Calculated properties

## tungsten iron boride W2FeB2 in #127
PBEsol with spin-orbit coupling, self-consistent results
self-consistent anisotropy constant K in PBEsol: -3.06 MJ/m³
self-consistent anisotropy energy per magnetic atom in PBEsol: -1.005 meV

## LaBO3 in #62
DFT-r2SCAN results
energy of formation: -3.3 eV/atom

## AgTaO3 in R-3c
DFT-HSE06 results
theoretical band gap: 3.5 eV

## iron osmium oxide FeOsO4 in #13
r²SCAN+U results
net moment: 0.3 μB/atom

## lithium manganese tin oxide Li2MnSnO4 in #13
r²SCAN+U results
density: 5.04 g/cm³
energy above competing phases: 22 meV/atom

## Pb2NiOsO6 in P21/c
DFT-r2SCAN results
density: 10.22 g/cm³
energy above competing phases: 30 meV/atom
cohesive energy: 4.73 eV/atom
states at Fermi level: 0.23 per eV per atom

## FeScO2(OH)2 in #4
DFT-r2SCAN results
largest atomic moment: 3.81 μB
magnetisation: 0.00 T
lead of parallel spins over the best other order: -152 meV per magnetic atom

## Y3SbTe2Cl2 in Cmmm
DFT-r2SCAN results
density: 4.54 g/cm³
energy above competing phases: 34 meV/atom
cohesive energy: 4.65 eV/atom

## manganese oxide MnO2 in #10, compare: structure
DFT-PBE results
volume in PBE: 10.50 Å³ per atom
formation energy in PBE: -1.647 eV per atom
largest moment on an atom in PBE: 2.51 μB
experimental value: MnO2 (P42/mnm): volume 9.25 Å³/atom (diffraction); MnO2 (pyrolusite, β, P42/mnm): formation enthalpy -520.03 kJ/mol

## CrNiRh intermetallic in #65
DFT-r2SCAN results
energy of formation: 0.0 eV/atom

## silver vanadium oxide Ag6V2O7 in #148
DFT-r2SCAN results
net moment: 0.0 μB/atom

## Ca2Pt3O8 in R-3m
DFT-r2SCAN results
density: 7.67 g/cm³
energy above competing phases: -19 meV/atom
cohesive energy: 4.92 eV/atom

## Na4O(OH)2 in #139
r²SCAN+rVV10 results
theoretical band gap: 2.5 eV

## gadolinium platinum germanide GdPt2Ge2 in #139
DFT-r2SCAN results
net moment: 0.0 μB/atom

## silver gold sulfide Ag3Au5S4 in #1
r²SCAN+rVV10 results
density: 10.09 g/cm³
energy above competing phases: 32 meV/atom
cohesive energy: 3.48 eV/atom

## CuVO3 in R3c
DFT-HSE06 results
theoretical band gap: 1.4 eV

## calcite-type VBO3 in #167
r²SCAN+U+rVV10 results
largest atomic moment: 1.60 μB
magnetisation: 0.52 T
lead of parallel spins over the best other order: 7 meV per magnetic atom
experimental value: net moment 0.362 μB/atom (from static magnetisation)

## potassium sodium oxide KNaO in #2
DFT-r2SCAN results
volume: 18 Å³/atom

## potassium silver vanadium fluoride K2AgV2F14 in #4
r²SCAN+U+rVV10 results
net moment: 0.0 μB/atom

## nickel fluoride Ni2F7 in #139
DFT-r2SCAN results
theoretical band gap: 0.0 eV

## potassium thallium tin arsenide K2TlSn3As3 in #156
DFT-r2SCAN results
energy of formation: -0.3 eV/atom

## potassium gallium hydride KGaH4 in #141
DFT-HSE06 results
energy of formation: -0.2 eV/atom

## Cu3VO5Cl in #8
DFT-r2SCAN results
energy of formation: -1.3 eV/atom

## Cr(SO4)Cl in #129
DFT-r2SCAN results
volume: 13 Å³/atom